Crystal	Symmetry	System	Method	Remark	Result	measured
SnSe doped to 10^20.1 cm⁻³ with sodium and grown at 500 °C with the anion chemical potential a fraction 1 of the way from the anion-poor to the anion-rich limit	-	-	VASP (PBEsol with hybrid band edges)	in holes, at the solubility limit	doping limit in cm⁻³ (log10) 20.05	-
thallous arsenate	#173	-	r2SCAN+rVV10	-	average volume per atom 19.7 Å³ per atom	-
tetragonal BaNi2As2	I4/mmm	-	r2SCAN+rVV10	-	net magnetization 0.00 Bohr magnetons per atom	-
C-polar 3C-SiC(111) surface with CN, NC and P coverages of 1/3 ML each at a strain of −2.5%	-	-	our DFT code (LDA)	-	surface grafting energy 0.485 eV per site; ionization energy 10.1 eV; E_vac − E_CBM 8.98 eV	-
TiSn2O4	P42/mbc	(110) surface	r2SCAN	-	valence band maximum below the vacuum level 4.95 eV	-
beta-divanadium nitride	-	-	r2SCAN	-	density 6.21 g/cm³; formation energy with respect to competing phases -119 meV/atom; cohesion energy 5.80 eV/atom; N(E_F) 0.51 per eV per atom	density = 5.99 g/cm³ (hexagonal, theoretical density)
Ce:{Ca₉Lu₂Y₁}[Mg₃Sc₃Al₂](Si₁₂)O₄₈	-	-	PBEsol	-	host lattice parameter 12.032 Å	-
Bi₂Hf₃CsSb₃	#194	-	r2SCAN+rVV10	-	density 8.48 g/cm³; formation energy with respect to competing phases 146 meV/atom; cohesion energy 4.23 eV/atom; N(E_F) 0.44 per eV per atom	-
Bi₂Pt₃Se₂	#199	-	r2SCAN	-	density 12.09 g/cm³; formation energy with respect to competing phases 22 meV/atom; cohesion energy 4.15 eV/atom; N(E_F) 0.22 per eV per atom	-
IrThCa	#62	-	r2SCAN+rVV10	-	calculated bandgap energy 0.00 eV	-
strained hBN:C [ε = (+2, +2)%, C_B at (-1,0), (-1,1), (0,0), (0,1) and C_N at (-1,-1), (-1,0), (0,-1), (0,0)]	-	-	ΔSCF with r2SCAN (spin-purified singlet)	-	ZPL position 1.766 eV	-
Zn₃Rb₂O₄	#45	-	r2SCAN+rVV10	-	density 5.43 g/cm³; cohesion energy 3.61 eV/atom	-
Cu2ZrS3	C2/c	-	r2SCAN	-	average volume per atom 18.9 Å³ per atom	-
Si-terminated 3C-SiC(111) covered with 1/3 ML each of H, OLi and SiH₃ at −0.5% strain	-	-	our DFT code (r2SCAN)	-	ionization energy 4.47 eV	-
AgCuO2	C2/m	-	r2SCAN	-	average volume per atom 12.0 Å³ per atom	AgCuO2 (R-3m): volume = 12.39 Å³/atom (diffraction)
Mg2GaTaO6	R3	-	r2SCAN+rVV10	-	net magnetization 0.00 Bohr magnetons per atom	-